First-principles data

NaCl-type NpS, biaxial ε$_{∥}$ = +0.8%, (001) plane
functional: SevenNet-0 (machine-learned potential)
volume per atom: 21.4 Å³ per atom

K2MoOCl5 (I4mm)
functional: MACE-MPA-0 (machine-learned potential)
volume per atom: 26.6 Å³ per atom
measured: K2MoOCl5 (Pnma): volume = 25.21 Å³/atom (diffraction)

trigonal ZnHg$_{2}$SeTe$_{2}$ (P3m1), at 6 GPa
functional: PBEsol+D3(BJ)
volume per atom: 26.6 Å³ per atom

tetragonal Bi$_{3}$Ca$_{7}$O$_{2}$ (I4/mmm)
functional: r2SCAN+D3(BJ)
volume per atom: 24.6 Å³ per atom

La2N (P63mc)
functional: DFT (PBEsol)
volume per atom: 25.2 Å³ per atom

FeCo5Ga4 (P4/mmm), +1.6% biaxial strain in the (100) plane
functional: DFT (PBEsol)
volume per atom: 11.5 Å³ per atom

orthorhombic CuNiCoZr (Pmmm)
functional: SevenNet-0 (machine-learned potential)
volume per atom: 13.7 Å³ per atom

Ag2CuIn9 (C2/m)
functional: r2SCAN meta-GGA
volume per atom: 23.5 Å³ per atom

tetragonal SnNiAu$_{2}$ (P4/mmm)
functional: DFT-LDA
volume per atom: 16.6 Å³ per atom

orthorhombic BaSi$_{2}$, at 8 GPa
functional: r2SCAN meta-GGA
volume per atom: 24.9 Å³ per atom
measured: BaSi2 (Pnma) at ambient pressure: volume = 29.03 Å³/atom (diffraction)

orthorhombic PdIr$_{3}$Sc$_{4}$ (Cmmm)
functional: PET-OMat-S (machine-learned potential)
volume per atom: 17.2 Å³ per atom

BaLaPd2P2 (P-3m1), -1.2% biaxial strain in the (0001) plane
functional: SevenNet-l3i5 (machine-learned potential)
volume per atom: 22.8 Å³ per atom

monoclinic GaIn$_{2}$TeSe$_{2}$ (Cm)
functional: HSE06+D3
volume per atom: 30.9 Å³ per atom

rhombohedral Ga$_{4}$B$_{3}$As$_{7}$ (R3m), biaxial ε$_{∥}$ = +2%, (0001) plane
functional: r2SCAN meta-GGA
volume per atom: 19.4 Å³ per atom

tetragonal ordered Sn$_{0.125}$Ge$_{0.125}$Si$_{0.75}$ (I$\bar{4}$), biaxial ε$_{∥}$ = +1.2%, (100) plane
functional: DFT (PBEsol)
volume per atom: 22.2 Å³ per atom

TaNi2 (Fd-3m)
functional: r2SCAN+rVV10
volume per atom: 12.5 Å³ per atom
measured: TaNi2 (I4/mmm): volume = 13.11 Å³/atom (diffraction)

rhombohedral AlGa$_{2}$B$_{2}$As$_{5}$ (R3m), ordered R3m structure with 20% unlike-atom pairs
functional: SevenNet-0 (machine-learned potential)
volume per atom: 19.2 Å³ per atom

orthorhombic ZnNi$_{2}$ (Immm)
functional: r2SCAN-L
volume per atom: 11.4 Å³ per atom

Au6In2Sn (C2/m)
functional: r2SCAN meta-GGA
volume per atom: 20.0 Å³ per atom

rhombohedral GaCrB$_{2}$O$_{6}$ (R$\bar{3}$), uniaxial [0001] strain of +1.5%
functional: PET-OMat-S (machine-learned potential)
volume per atom: 9.1 Å³ per atom

In5N3As2 (C2)
functional: DFT (PBEsol)
volume per atom: 19.6 Å³ per atom

orthorhombic CdLi$_{2}$SiSe$_{4}$ (Pmn2$_{1}$)
functional: MACE-MPA-0+D3(BJ) (machine-learned potential)
volume per atom: 23.3 Å³ per atom

monoclinic ordered InP$_{0.5}$As$_{0.5}$ (Pm), biaxial ε$_{∥}$ = +1%, (100) plane
functional: GFN1-xTB (tight binding)
volume per atom: 27.5 Å³ per atom

cubic PtLi$_{2}$H$_{6}$ (Fm$\bar{3}$m), uniaxial [110] strain of -2%
functional: MACE-MPA-0+D3(BJ) (machine-learned potential)
volume per atom: 8.0 Å³ per atom

tetragonal ordered Sr$_{0.5}$Ca$_{0.5}$TiN$_{2}$ (P4mm)
functional: HSE06 hybrid DFT
volume per atom: 13.9 Å³ per atom

cubic PbPdHf (F$\bar{4}$3m)
functional: HSE06 hybrid DFT
volume per atom: 21.8 Å³ per atom

Ga4Al3InAs6Sb2 (Cm), +1.2% uniaxial strain along [100]
functional: DFT (PBEsol)
volume per atom: 25.1 Å³ per atom

tetragonal Tl$_{5}$Hf$_{4}$Sc (P4/mmm)
functional: PET-OMat-S (machine-learned potential)
volume per atom: 22.6 Å³ per atom

SbS2 (C2/m)
functional: SevenNet-l3i5+D3(BJ) (machine-learned potential)
volume per atom: 22.7 Å³ per atom

triclinic C$_{14}$H$_{12}$N$_{2}$O$_{4}$ (P$\bar{1}$), biaxial ε$_{∥}$ = -1.6%, (001) plane
functional: HSE06+D3
volume per atom: 9.4 Å³ per atom
measured: unstrained C14H12N2O4 (P-1): volume = 9.71 Å³/atom (173 K, diffraction)

tetragonal NiCoFe$_{2}$ (P4/mmm)
functional: DFT (PBEsol)
volume per atom: 10.8 Å³ per atom

NpFe2Si2 (I4/mmm), +3% biaxial strain in the (001) plane
functional: MACE-MPA-0 (machine-learned potential)
volume per atom: 15.5 Å³ per atom